Computed values

Task: estimate the r²SCAN0 result for hexagonal beta-CuCNS (-0.8% uniaxial strain along [1-100]).
Answer: theoretical Eg 3.9 eV
Measurements on unstrained CuCNS (P63mc) find a band gap of 3.6 eV.

Task: estimate the r²SCAN+D3(BJ) result for trigonal PbZn5S6 in P3m1, #156 (remark: doubtful: it includes the strain energy of another functional's geometry).
Answer: ΔHf -0.9 eV atom⁻¹

Task: estimate the DFT (PBEsol) result for MgAu5 in P-62m.
Answer: V/N 17 A^3/atom

Q: What does HSE06+D3(BJ) give for cubic NbSe2 in Pa-3, #205?
A: The D(E) averaged from about 0.4 eV below to about 0.4 eV above EF is 0.674 states/eV per atom.

Q: What does BEEF-vdW give for Mn2FeCo4Ni5 in Pmm2 (+3% biaxial strain in the (001) plane)?
A: The magnetization M is 1.4 μB/atom.

Task: estimate the HSE06 hybrid DFT result for monoclinic RbLiH2Br2Cl2 in C2, #5 (C2 order with 22% unlike pairs).
Answer: energy relative to the C2 ordering with 67% unlike pairs 14.51 meV atom⁻¹

Q: What does DFT-LDA give for W3Pb in Pm-3n (+1.5% biaxial strain in the (111) plane, other dimensions held)?
A: The D(E) averaged from about 0.2 eV below to about 0.2 eV above EF is 0.570 states/eV per atom, the energy difference ΔE with respect to the unstrained lattice is 12.55 meV atom⁻¹ and the average in-plane stress (σxx + σyy)/2 (tensile > 0) is 7.746 GPa.

Q: What does r2SCAN meta-GGA give for orthorhombic HfTi3C2N2 in Pmmm, #47 (+1% biaxial strain in the (001) plane, other dimensions held)?
A: The mean NN distance is 2.169 Å, the min. C–1NN distance is 2.167 Å and the d_max from C to its first coordination shell is 2.244 Å.

Q: What does DFT (PBEsol) give for orthorhombic Ag9Li in Pmmm, #47?
A: The compression modulus is 103 GPa.

Q: What does GAM give for orthorhombic Tl2GeClBr3 in Immm, #71?
A: The effective mass of electrons is 0.23 m0.

Q: What does rev-vdW-DF2 give for rhombohedral SnPS3 in R-3, #148?
A: The V/N is 24 A^3/atom.
Experimentally, SnPS3 (P21/c) has a volume of 22.66 Å³/atom (diffraction).

Task: estimate the r²SCANh result for cubic Ca2CdSeO6 in Fm-3m, #225.
Answer: theoretical direct band gap 2.379 eV